[r2SCAN+rVV10] K2O8PbSe2 [R-3m, #166]: compression modulus = 51 GPa
[r2SCAN+rVV10] PbTb5Te4 [I4/m]: compression modulus = 67 GPa
[DFT (r2SCAN)] wurtzite gallium arsenide [P63mc, #186]: compression modulus = 72 GPa; vs experiment: GaAs (F-43m): bulk modulus = 74.8 GPa (single crystal, 300 K, from single-crystal elastic constants)
[DFT (r2SCAN)] Rh5Y4Zr [P4/mmm, #123]: compression modulus = 126 GPa
[r2SCAN+rVV10] CuTe2Y [P2/m, #10]: compression modulus = 50 GPa
[DFT (r2SCAN)] Sc2O3 [R-3c]: compression modulus = 189 GPa; vs experiment: Sc2O3 (Ia-3): bulk modulus = 188 GPa (isothermal)
[r2SCAN+rVV10] Ge2O7Sr2Zn [P-421m, #113]: compression modulus = 89 GPa
[DFT (r2SCAN)] LaIr3 [R-3m]: compression modulus = 197 GPa